With vdW-DF3-opt1, we obtain for HgSnSTe (P2/m) a density of states within about 0.2 eV of the Fermi energy of 0.308 states/eV per atom.
Calculations on WAs (I41md) (at the lattice parameters of TaAs) with DFT (PBEsol) yield a lowest zone-centre optic mode frequency (negative when imaginary) of 90.29 1/cm.
With DFT (PBEsol), we obtain for BaLuCuCoO5 (P4mm) (remark: doubtful) an atomic volume of 11.7 Å3/atom.
With r2SCAN meta-GGA, we obtain for HfMnC (P-62m) (-2.4% biaxial strain in the (0001) plane) a density of states within about 0.2 eV of the Fermi energy of 0.559 states/eV per atom, a strain energy of 26.12 meV/atom and a mean biaxial stress (tension positive) of -15.84 GPa.
With optB86b-vdW, we obtain for Fe2CoMn3 (P2/m) (-1.5% (010) biaxial strain, out-of-plane dimension fixed) a density of states within about 0.4 eV of the Fermi energy of 1.285 states/eV per atom and a largest local magnetic moment (spin contribution) of 1.026 μB.
With MACE-MPA-0 (machine-learned potential), we obtain for Sc4Sb2BiP (P-3m1) (remark: without LO-TO splitting) a highest optical phonon frequency at Γ of 275 1/cm.
With PET-OMat-S (machine-learned potential), we obtain for ZnCN2 (zinc carbodiimide) (P63/mmc) an elastic stiffness constant C44 of 13.51 GPa and a VRH Poisson's ratio of 0.355.
Calculations on Sc2TaNbO8 (P2) with MACE-MPA-0+D3(BJ) (machine-learned potential) yield a Voigt–Reuss–Hill shear modulus of 66.79 GPa, an E_VRH of 176.7 GPa, a VRH Poisson's ratio of 0.323, a longitudinal wave speed cL in a polycrystal of 6.652 km/s, a polycrystalline transverse sound velocity of 3.402 km/s and a θD^el of 498.5 K.
Calculations on Mg2SnGeP4 (I-4) with MACE-MPA-0 (machine-learned potential) yield a lowest zone-centre optic mode frequency (negative when imaginary) of 94.82 1/cm.
With PET-OMAD-S (machine-learned potential), we obtain for PtPd2Tl (P4/mmm) (-0.8% (001) biaxial strain) an atomic volume of 16.1 Å3/atom.
With rVV10, we obtain for CrPdP (P-62m) (120° spin structure) a density of states within about 0.2 eV of the Fermi energy of 0.867 states/eV per atom, a largest local magnetic moment (spin contribution) of 2.707 μB and a magnetic energy difference ΔE vs. the FM-start calculation of 178.3 meV per Cr atom.
Calculations on Fe2Pt3Al (Cmmm) (alternating spin-up and spin-down (100) planes) with MS0 yield a density of states within about 0.4 eV of the Fermi energy of 0.612 states/eV per atom and a largest local magnetic moment (spin contribution) of 2.903 μB.
Calculations on orthorhombic calcium zirconium oxide (Pnma) (ε_[010] = +1.6%, uniaxial) with MS0 yield a calculated minimum direct band gap of 4.585 eV.
With rVV10, we obtain for C2H8FN4O4P (Cc) (-2.4% [001] uniaxial strain, lateral dimensions fixed) a strain energy of 0.426 meV/atom and a uniaxial tensile stress (negative in compression) of -0.722 GPa.
Calculations on Sc6MnGeN (F-43m) with PET-OMat-S (machine-learned potential) yield a Voigt–Reuss–Hill shear modulus of 40.30 GPa, an E_VRH of 103.7 GPa, an elastic stiffness constant C11 of 121.5 GPa, an elastic stiffness constant C12 of 61.14 GPa, an elastic stiffness constant C44 of 48.91 GPa and a VRH Poisson's ratio of 0.287.
Calculations on thortveitite-type magnesium diarsenate (ε_[010] = +1%, uniaxial) with HSE06 hybrid DFT yield a calculated minimum direct band gap of 5.368 eV, a hole effective mass (harmonic mean over directions) of 1.341 m_0 and a median optical transition energy of 12.57 eV.
Calculations on Ba2SrIrO6 (Fm-3m) with vdW-DF-cx (remark: doubtful: it includes the strain energy of another functional's geometry) yield an E_f of -2.39 eV/atom.
With DSH, we obtain for C7H8N4S (P21) a calculated minimum direct band gap of 5.330 eV.
Calculations on CuInSbTe4 (Imma) with DFT (PBEsol) yield a θD^el of 136.1 K.
With LAK, we obtain for InB3NP3 (Pm) (at 9 GPa) a density of states within about 0.2 eV of the Fermi energy of 0.173 states/eV per atom.
With WC, we obtain for HfTaAl (P63/mmc) an atomic volume of 18.0 Å3/atom.
With CHGNet 0.3.0+D3(BJ) (machine-learned potential), we obtain for C4H8I4Sn (P-421c) (P = 4.5 GPa) an atomic volume of 14.5 Å3/atom. When C4H8I4Sn (P-421c) at ambient pressure is measured, the volume is 19.25 Å³/atom (298 K, diffraction).
Calculations on C4H10N4Se2 (P21/c) with rVV10 (remark: without LO-TO splitting) yield a highest optical phonon frequency at Γ of 3381 1/cm.
Calculations on Cs2AuBi (Cmcm) (+3% biaxial strain in the (001) plane, other dimensions held) with DFT (PBEsol) yield a calculated band gap Eg of 0.77 eV.
Calculations on Zr3AlTe (Cmcm) with HSE06 hybrid DFT yield a density of states within about 0.2 eV of the Fermi energy of 0.561 states/eV per atom.
Calculations on NbCu4 (R-3m) with PET-OMat-S (machine-learned potential) yield an E_f of 0.14 eV/atom.
Calculations on GdYP2 (R-3m) (+1.2% (0001) biaxial strain) with DFT (PBEsol) yield a cell parameter a of 4.027 Å, a cell length c of 19.31 Å, a mass density of 5.658 g/cm³, an average distance from each atom to its closest neighbor of 2.825 Å, a distance from phosphorus to the closest atom in its first coordination shell of 2.823 Å and a longest P–X distance (X = first-shell neighbor) of 2.833 Å.
With PET-OMat-S (machine-learned potential), we obtain for TaAs (tantalum monoarsenide) (I41md) a lowest zone-centre optic mode frequency (negative when imaginary) of 122.4 1/cm.
Calculations on YPd (Cmcm) with r2SCAN meta-GGA yield an atomic volume of 22.3 Å3/atom.
With PBEsol+SOC, we obtain for ReNiSn (F-43m) a density of states within about 0.2 eV of the Fermi energy of 1.220 states/eV per atom, a largest local magnetic moment (spin contribution) of 1.343 μB and a highest atom-resolved orbital moment mL in absolute value of 0.040 μB.
Calculations on C6H8Al2O4 (P-1) with LC-ωPBE yield a calculated band gap Eg of 9.10 eV.
Calculations on HfZrN2 (P-6m2) with r2SCAN meta-GGA yield an atomic volume of 11.8 Å3/atom.